DFT results

| Formula | Symmetry | System | lab value | Theory | Remark | Result |
|---|---|---|---|---|---|---|
| orthorhombic LiSrBi | Pnma, orthorhombic | carriers: holes | - | HSE06 without spin-orbit coupling, at 300 K | - | density-of-states mass of the holes in HSE06 without spin-orbit coupling 0.36 mₑ |
| hexagonal CaNi2Zn3 | P6/mmm, hexagonal | (20-21) facet, without spin polarization | - | r2SCAN | - | work function 4.00 eV |
| triclinic Fe13Si2 | P-1, triclinic | - | - | r2SCAN | - | width of the hyperbolic range of photon energy 0.00 eV; chroma C* 4; lightness L* 78.2; redness a* 1; yellowness b* 4; least plasma energy over polarisations 4.12 eV |
| monoclinic ordered In0.75Ga0.25N | Cm, monoclinic | - | - | r2SCAN | - | shear modulus 65 GPa; Young's modulus 171 GPa |
| Ag2HgSnTeS3 | Cm | - | - | HSE06 | - | calculated least direct gap 0.66 eV |
| tetragonal Ta4N5 | I4/m, tetragonal | - | - | r2SCAN+rVV10, from the optical spectrum | - | plasma energy of the free electrons 5.38 eV |
| triclinic Na4NiO4 | P-1, triclinic | - | - | r2SCAN+U | - | formation energy -1.31 eV/atom |
| tetragonal Ag2CdSiO4 | I-4, tetragonal | (301) facet | - | r2SCAN | - | surface energy 0.70 J/m2 |
| hexagonal SrIn2As2 | P63/mmc, hexagonal | - | - | r2SCAN+rVV10 | - | free path beyond which half of the heat is carried at 300 K by the Boltzmann equation in r2SCAN 37.1 nm; share of the heat-carrying phonons' scattering that is by four-phonon collisions at 300 K by the Boltzmann equation in r2SCAN 6.9 % |
| triclinic VS4I | P-1, triclinic | - | - | r2SCAN+rVV10 | - | magnetic moment 0.00 μB/atom |
| Sr3CoIrO6 | R-3c | - | - | r2SCAN | - | volume 13.4 Å³/atom |
| Ba3Sn2 | I4/mmm | - | - | r2SCAN+rVV10 | - | highest plasma frequency of any direction 4.22 eV |
| VNiP | Pnma | - | - | r2SCAN | - | density 6.67 g/cm³; energy above competing phases -38 meV/atom; states at Fermi level 0.50 per eV per atom |
| rhombohedral HgBiAs | R3m, rhombohedral | - | - | r2SCAN, for the best-conducting or the mean polarisation | - | photon energy at which transitions between bands give an ε2 of 1 for the best-conducting or the mean polarisation 0.52 eV |
| tetragonal W2Si | I4/mcm, tetragonal | (112) facet | - | r2SCAN+rVV10 | - | work function 4.38 eV |
| orthorhombic InAsSe | Cmc21, orthorhombic | - | - | r2SCAN+rVV10 | - | bulk modulus 19 GPa |
| trigonal VFe4Co | P3m1, trigonal | (10-13) facet | - | r2SCAN | - | surface energy 2.80 J/m2 |
| ScZrCoSi2 | C2/m | - | - | r2SCAN | the magnetic order is undecided | magnetic moment 0.10 μB/atom |
| orthorhombic Cu2MgSiSe2S2 | Pmn21, orthorhombic | temperature: 600, bands: hse06, carriers: electrons, doping: 19 | - | r2SCAN's bands fitted to HSE06's (with spin-orbit coupling) | - | band gap of the bands used, in HSE06 with spin-orbit coupling 2.42 eV |
| orthorhombic Hf3ZnN | Cmcm, orthorhombic | (130) facet | - | r2SCAN | - | work function 3.91 eV |
| orthorhombic CsCu2TaSe4 | Ama2, orthorhombic | - | - | HSE06 | - | calculated least direct gap 2.75 eV; calculated band gap with spin-orbit coupling 2.68 eV |
| orthorhombic LuPtAu2 | Pmmn, orthorhombic | - | - | r2SCAN | - | formation energy -0.84 eV/atom |
| cubic Sc4Rh7As6 | Im-3m, cubic | - | - | r2SCAN | - | ratio of the second-greatest to the greatest of the three principal plasma energies 1; share of sunlight that a flat surface absorbs 48 %; transmittance of daylight through a film 10 nm thick 21 %; plasmonic quality −ε1/ε2 at 300 nm 0.207; reflectance at 300 nm 54 %; contrast of the reflectance between polarisations at 300 nm 0 points |
| CdZnTe2 | I-42d | - | Cd0.5Zn0.5Te (alloy, F-43m): thermal conductivity 2.473 W/(m K) (295 K, photopyroelectric diffusivity and effusivity) | Boltzmann equation in r2SCAN+rVV10 | - | share of the lattice thermal conductivity that is tunnelling between modes at 300 K by the Boltzmann equation in r2SCAN 2.07 %; ratio of the best direction's lattice thermal conductivity to the worst's at 300 K by the Boltzmann equation in r2SCAN 1.09; lattice thermal conductivity in its worst direction at 300 K by the Boltzmann equation in r2SCAN 5.07 W/(m K); mean width of the phonons, as a share of their frequency, at 300 K by the Boltzmann equation in r2SCAN 1.50 %; mean lattice thermal conductivity in r2SCAN with dispersion forces at 300 K 5.36 W/(m K) |
| tetragonal Mn4Fe2Ga3 | I4/mmm, tetragonal | - | - | r2SCAN | - | largest atomic moment 3.45 μB; magnetisation 0.00 T; size of the spin polarisation at Fermi level 0.00 %; lead of parallel spins over the best other order -11 meV per magnetic atom |
| orthorhombic Cu5As | Cmmm, orthorhombic | - | - | r2SCAN | - | formation energy 0.03 eV/atom |
| rhombohedral SrTi(BO3)2 | R-3, rhombohedral | - | - | r2SCAN+rVV10 | - | shear modulus 55 GPa; Young's modulus 145 GPa |
| CdI2-type ZrTe2 | - | - | - | r2SCAN+rVV10 | - | volume 30.9 Å³/atom |
| Na2HfWO6 | R-3 | - | - | r2SCAN | - | density 7.00 g/cm³; energy above competing phases 34 meV/atom; cohesive energy 6.10 eV/atom |
| hexagonal LuInO3 | P63cm, hexagonal | - | - | DD-r2SCANH with spin-orbit coupling | - | excess of the least direct gap over the band gap by DD-r2SCANH 0.17 eV |
| trigonal Mg3As2 | - | - | Mg3As2 (phase not stated): formation enthalpy -371.5 kJ/mol (298 K) | r2SCAN | - | formation energy -0.77 eV/atom |
| orthorhombic Sc11Se12 | Cmmm, orthorhombic | - | - | r2SCAN | - | shear modulus 47 GPa; Young's modulus 117 GPa |